DFT results

r2SCAN, at 300 K with vibrations run on orthorhombic MgPt3O6 [No. 65] finished: r2SCAN volume at room temperature including vibrational effects = 11.32 Å³/atom
r2SCAN+rVV10, at 300 K with vibrations run on NaC6 [P6/mmm] finished: r2SCAN volume at room temperature including vibrational effects = 10.49 Å³/atom
r2SCAN, at 300 K with vibrations run on BaYbF4 [I41/amd] finished: r2SCAN volume at room temperature including vibrational effects = 17.13 Å³/atom
r2SCAN, at 300 K with vibrations run on rhombohedral HoBO3 [No. 167] finished: r2SCAN volume at room temperature including vibrational effects = 11.75 Å³/atom
r2SCAN, at 300 K with vibrations run on delafossite copper gallium oxide [No. 166] finished: r2SCAN volume at room temperature including vibrational effects = 11.00 Å³/atom [experiment: volume 11.32 Å³/atom (diffraction)]
r2SCAN, at 300 K with vibrations run on 2H-copper scandium oxide [No. 194] finished: r2SCAN volume at room temperature including vibrational effects = 12.81 Å³/atom [experiment: volume 12.79 Å³/atom (300 K, diffraction)]
r2SCAN, at 300 K with vibrations run on BN [Amm2] finished: r2SCAN volume at room temperature including vibrational effects = 8.04 Å³/atom [experiment: BN (F-43m): volume 5.91 Å³/atom (diffraction)]
r2SCAN+rVV10, at 300 K with vibrations run on trigonal LiAlP2S6 [No. 163] finished: r2SCAN volume at room temperature including vibrational effects = 19.94 Å³/atom